Computed values

At the PBEsol level, L10 CuAu [P4/mmm] (remark: doubtful) shows a mean Fermi velocity of 11.75 10⁵ m/s.

At the PBEsol level, trigonal GaInNSb [P3m1] (-1% biaxial strain in the (0001) plane) (remark: doubtful) shows a mean Fermi velocity of 4.633 10⁵ m/s and an energy relative to the unstrained cell of 1.786 meV/atom.

At the SCAN level, hexagonal IrRu [P-6m2] (on the lattice of LiIr) shows a mean Fermi velocity of 6.044 10⁵ m/s.

At the PBE level, hexagonal CuNi [P-6m2] shows a mean Fermi velocity of 3.623 10⁵ m/s.

At the PBE level, cubic OsZr [Pm-3m] (remark: doubtful) shows a mean Fermi velocity of 6.919 10⁵ m/s.

According to PBEsol, V2MoRu [Fm-3m] (at 1.5 GPa) (remark: doubtful) has a mean Fermi velocity of 3.137 10⁵ m/s.

At the r2SCAN level, hexagonal HfN [P63/mmc] (remark: doubtful) shows a mean Fermi velocity of 5.163 10⁵ m/s.

At the optB88-vdW level, cubic SnAuCdLi [F-43m] (remark: doubtful) shows a mean Fermi velocity of 10.03 10⁵ m/s.

According to PBE, cubic NiAg3 [Pm-3m] has a mean Fermi velocity of 4.716 10⁵ m/s, a shear modulus (Hill average) of 28.55 GPa, a Young's modulus (Hill average) of 78.98 GPa, an elastic constant C11 of 128.2 GPa, an elastic constant C12 of 105.0 GPa and an elastic constant C44 of 51.31 GPa.

At the LDA level, tetragonal In2SbBi [P4mm] (at 6 GPa) (remark: doubtful) shows a mean Fermi velocity of 7.502 10⁵ m/s.

According to PBEsol, cubic LaCeMg2 [Fm-3m] (+1% biaxial strain in the (001) plane) has a mean Fermi velocity of 1.114 10⁵ m/s, a largest spin moment on one atom of 0.799 μB, an energy relative to the unstrained cell of 0.683 meV/atom and a mean in-plane stress, positive in tension of 0.382 GPa.

According to LDA, cubic Hf2Ni [Fm-3m] has a mean Fermi velocity of 2.945 10⁵ m/s.

At the PBEsol level, rock-salt CeSb (-2% biaxial strain in the (001) plane) shows a mean Fermi velocity of 0.822 10⁵ m/s, a largest spin moment on one atom of 0.619 μB, an energy relative to the unstrained cell of 14.36 meV/atom and a mean in-plane stress, positive in tension of -3.885 GPa. In experiments on unstrained CeSb (Fm-3m), the ordered moment is 2.06 μB (for Ce).

At the PBE level, NbAlN2 [P-3m1] (+1.2% biaxial strain in the (0001) plane) (remark: doubtful) shows a mean Fermi velocity of 4.340 10⁵ m/s.

At the PBEsol level, tetragonal AlRh2Ir [P4/mmm] (on the lattice of IrCo2Al) shows a mean Fermi velocity of 3.752 10⁵ m/s, a Drude plasma energy (mean over directions) of 6.609 eV, a Drude plasma energy (in the basal plane) of 6.827 eV, a Drude plasma energy (along c) of 6.148 eV, a resistivity times mean free path, ρλ (mean over directions) of 5.728 10⁻¹⁶ Ω m² and a resistivity times mean free path, ρλ (in the basal plane) of 5.793 10⁻¹⁶ Ω m².

At the PBE level, delta-WN [P-6m2] shows a mean Fermi velocity of 6.974 10⁵ m/s.